Calculated properties

## RbNaTe [P63/mmc, No. 194]
r²SCAN results
volume per atom: 37.6 Å^3/atom

## fluorite-type iron difluoride
GGA-PBE results
largest atomic magnetic moment: 3.50 Bohr magnetons
volume magnetization μ0M: 0.00 T
energy gain of the FM state over the most stable alternative spin configuration: -29 meV per magnetic atom
measured: FeF2 (amorphous): saturation moment per atom = 1.3 μB (film, approximate; saturated at high field, below 21 K, magnetization); FeF2 (rutile, P42/mnm): ordered moment = 4.05 μB (powder, for Fe, neutron diffraction)

## AgF2 (argentic fluoride) [P41212, No. 92]
HSE results
largest atomic magnetic moment: 0.60 Bohr magnetons
volume magnetization μ0M: 0.00 T
measured: AgF2 (orthorhombic, Pbca): ordered moment = 0.66 μB (for Ag, 4.2 K)

## KNiO2 [C2/m]
r²SCAN+U+rVV10 results
density: 4.64 g/cm3
decomposition energy ΔEd (compound minus competing phases): 19 meV per atom

## Cu2CdO2 [I-42d, No. 122]
r²SCAN results
formation enthalpy: -0.70 eV per atom

## Ac2TeI4 [C2/m]
r²SCAN results
electronic part of the relative permittivity at the r²SCAN level: 5.22

## CoMo(OH)6 [P21]
r²SCAN+U+rVV10 results
largest atomic magnetic moment: 2.60 Bohr magnetons
volume magnetization μ0M: 0.00 T
energy gain of the FM state over the most stable alternative spin configuration: -4 meV per magnetic atom

## elpasolite K2NaCoF6, non-spin-polarized
r²SCAN+U results
volume per atom: 13.3 Å^3/atom

## PbAu2O4 [I41/a, No. 88]
HSE results
calculated direct band gap: 2.11 eV

## UNSe [P4/nmm, No. 129]
r²SCAN+rVV10 results
magnetization M: 0.33 μB/atom

## zircon-type ZrSiO4
r²SCAN results
formation enthalpy: -3.42 eV per atom
measured: formation enthalpy = -2033.4 kJ/mol (zircon, 298 K)

## Cr2O3(AsO4) [P1, No. 1]
r²SCAN+U results
formation enthalpy: -1.69 eV per atom

## Ni3GaSb [P-6m2, No. 187]
r²SCAN results
modulus of rigidity (G): 70 GPa
Young modulus: 182 GPa

## SbI3 [P63/mmc]
HSE06+D3 results
formation enthalpy: -0.16 eV per atom
measured: SbI3 (R-3): formation enthalpy = -100 kJ/mol (at 298 K)

## CsPtBr3 [Pm-3m, No. 221]
r²SCAN results
density: 6.44 g/cm3
decomposition energy ΔEd (compound minus competing phases): 150 meV per atom
cohesive energy per atom: 3.03 eV per atom
N(EF): 0.20 per eV per atom

## RbTa(BO3)2 [R-3c, No. 167]
r²SCAN results
density: 4.84 g/cm3
decomposition energy ΔEd (compound minus competing phases): 11 meV per atom
cohesive energy per atom: 6.58 eV per atom

## Heusler LiAg2In
GGA-PBE results
magnetization M: 0.00 μB/atom

## Na3SbSe3 [P213, No. 198]
r²SCAN+rVV10 results
formation enthalpy: -0.99 eV per atom

## PNCl2 (phosphorus nitride dichloride) [Ama2, No. 40]
rev-vdW-DF2 results
volume per atom: 22.2 Å^3/atom
measured: PNCl2 (Pnma): volume = 22.48 Å³/atom (120 K, diffraction)

## Li5Al3Mo2O10 [C2/m]
r²SCAN+U results
calculated Eg: 4.10 eV

## Li2VIO7 [P1, No. 1]
r²SCAN+U results
bulk modulus: 73 GPa

## Li3(BH4)I2 [Cmc21, No. 36]
GGA-PBE results
density: 2.62 g/cm3
decomposition energy ΔEd (compound minus competing phases): 9 meV per atom
cohesive energy per atom: 2.97 eV per atom

## BeBC [P-3m1, No. 164]
GGA-PBE results
modulus of rigidity (G): 211 GPa
Young modulus: 488 GPa

## NiO (nickelous oxide) [Fm-3m, No. 225]
constrained RPA (on PBEsol's bands without spin) results
U_cRPA (frontier d bands): 6.0 eV
JH (cRPA, frontier d bands): 0.63 eV
frontier d-band interaction-to-bandwidth ratio U/W (cRPA): 1.43
energy cost of moving an electron between two ions divided by the hopping broadening of its orbitals: 2.54

## NaCd4P3 [R-3m, No. 166]
r²SCAN results
density: 5.15 g/cm3
decomposition energy ΔEd (compound minus competing phases): -5 meV per atom
cohesive energy per atom: 2.21 eV per atom

## Fe3Be2Ge [P6/mmm]
r²SCAN results
remark: the magnetic order is undecided
magnetization M: 0.93 μB/atom

## CoFe2Se4 [Pban, No. 50]
r²SCAN results
volume per atom: 24.0 Å^3/atom

## IrSi3BAs4 [P1, No. 1]
LDA results
formation enthalpy: -0.26 eV per atom

## TmAgTe2 [P3m1]
HSE results
remark: 4f levels left out
calculated direct band gap: 2.56 eV

## KCr2O4 [P21/m]
GGA-PBE results
magnetization M: 0.71 μB/atom

## NaIn2 [Imma]
r²SCAN results
volume per atom: 27.2 Å^3/atom

## CoP3 [Im-3]
GGA-PBE results
formation enthalpy: -0.54 eV per atom
measured: formation enthalpy = -65 kcal/mol (298 K)